DFT results

β-GaTe
functional: rSCAN
calculated smallest direct gap: 1.119 eV
lab value: GaTe (P63/mmc): smallest direct gap = 1.45 eV (film, optical transmission)

AsCs2PSr2 (P4mm, no. 99), -2.25% biaxial strain in the (001) plane, other dimensions held
functional: HSE06
calculated smallest direct gap: 2.049 eV
total energy per atom referenced to zero strain: 6.451 meV atom⁻¹
mean biaxial stress (tension positive): -1.112 GPa

C10H10O4Te2 (P-1), at 1.5 GPa
functional: GW (G0W0@r²SCAN)
calculated smallest direct gap: 4.842 eV

In4P4SeZn (R3m, no. 160), +0.8% biaxial strain in the (0001) plane
functional: LDA
calculated smallest direct gap: 0.448 eV

Cd4SSe2Te (I-4m2, no. 119)
functional: MGGAC
calculated smallest direct gap: 1.109 eV

AgAlCd2Se4 (Cm, no. 8)
functional: HSE06
calculated smallest direct gap: 1.228 eV

B2Ga5N8Sc (P3m1, no. 156), on the lattice of ScAl5B2N8
functional: r²SCANh
calculated smallest direct gap: 3.653 eV

C7Cl9N (Fdd2, no. 43)
functional: HSE06+D3(BJ)
calculated smallest direct gap: 4.578 eV

ordered Hf0.75Zr0.25O2 (P-4m2, no. 115), -1% biaxial strain in the (001) plane
functional: PBEsol
calculated smallest direct gap: 4.411 eV

C8H8N4O2 (P21/c, no. 14), at 1 GPa
functional: LDA
calculated smallest direct gap: 4.349 eV

Cd2Pb3SnTe6 (P-3m1, no. 164)
functional: HSE06
calculated smallest direct gap: 0.758 eV

BiLa2O4Te2Y (Amm2, no. 38)
functional: HSE06
calculated smallest direct gap: 2.108 eV

tetragonal BaO4W
functional: TASK
calculated smallest direct gap: 5.920 eV

SbSe2 (C2/m, no. 12), +2% biaxial strain in the (001) plane, other dimensions held
functional: HSE06+D3
calculated smallest direct gap: 1.336 eV
total energy per atom referenced to zero strain: 6.532 meV atom⁻¹
mean biaxial stress (tension positive): 1.889 GPa

BaFLaTe2 (P4/nmm, no. 129)
functional: r2SCAN
calculated smallest direct gap: 0.197 eV

C2F6Se (P21/m, no. 11)
functional: r²SCAN0
calculated smallest direct gap: 5.387 eV